According to rev-vdW-DF2, Ag1 C4 N3 in Ima2 (pressurized to 2 GPa) has an atomic volume of 14.0 Å3/atom. At the hybrid DFT (HSE06) level, Co2 Nb1 in P6_3/mmc ((10-10) biaxial strain, ε_∥ = -4.5%, ε_⊥ = 0) shows a theoretical bandgap of 0.00 eV. As measured, unstrained Co2 Nb1 (MgCu2 type, Fd-3m) has a band gap of 0 eV (a metal, no gap). According to r2SCAN+SOC, Al1 Ga1 O2 Sc6 in Fmmm (uniaxial [010] strain of -0.5%) has a density of states N(E) averaged over approximately E_F ± 0.2 eV of 0.523 states/eV per atom. At the MACE-MPA-0 (machine-learned potential) level, S in Pm-3m shows an atomic volume of 17.3 Å3/atom. Experiment gives S (Fddd) a volume of 26.15 Å³/atom (293 K, diffraction). According to GLLB-SC, Ca1 O6 Pb2 Ti1 in P4mm ((001) biaxial strain, ε_∥ = +1.5%, ε_⊥ = 0) has a directional harmonic mean hole mass ⟨1/m_h*⟩⁻¹ of 0.909 mₑ. At the DFT (r2SCAN) level, Pb1 Se4 Zn2 in I-4 (with the lattice vectors of Zn2SnSe4) shows an average nearest-neighbor distance ⟨d_NN⟩ of 2.481 angstrom and a mean bond length between the Pb site and its 4 nearest neighbours of 2.644 angstrom. At the DFT (r2SCAN) level, Ca1 O3 Zr1 in P4/mbm shows an electron band mass of 0.57 mₑ. According to DFT (PBEsol), Au5 Mo1 in Cmmm (remark: not the ground state) has a lowest zone-center optical phonon frequency (negative if imaginary) of 70.41 cm^-1. According to MACE-MPA-0 (machine-learned potential), As1 La4 Te2 Ti1 in P2/m has an atomic volume of 32.6 Å3/atom. At the DFT (PBEsol) level, As5 B2 Ga4 Sb1 in P3m1 shows a Hill-averaged shear modulus G_H of 47.20 GPa, an aggregate Young's modulus Y (VRH) of 117.5 GPa, a stiffness matrix element C11 of 140.0 GPa, a stiffness matrix element C12 of 43.20 GPa, a stiffness matrix element C13 of 36.98 GPa and a stiffness matrix element C33 of 180.6 GPa. According to DFT (r2SCAN), Cr4 Ta5 W1 in P4/mmm has a theoretical bandgap of 0.00 eV. According to rVV10, Hg2 P4 Si1 Sn1 in Aem2 has an E − E(I-4 ordering) of 20.36 meV/atom. According to rev-vdW-DF2, Br1 Se2 in C2/m (with the lattice vectors of Se2Cl) has an incompressibility of 38 GPa. At the DFT (r2SCAN) level, Au3 Mg1 in I4/mmm shows a length of lattice vector a of 4.095 angstrom, a unit-cell parameter c of 8.255 angstrom, a density of 14.76 g/cm^3, an average nearest-neighbor distance ⟨d_NN⟩ of 2.896 angstrom, a shortest bond length from Mg to its first coordination sphere of 2.896 angstrom and a distance from magnesium to the furthest atom in its first coordination sphere of 2.907 angstrom. According to PBEsol+SOC, Hg1 Te2 Zn1 in P3m1 has a theoretical bandgap of 0.00 eV. According to hybrid DFT (HSE06), F6 Mg1 Ti1 in P-31c has an atomic volume of 12.6 Å3/atom.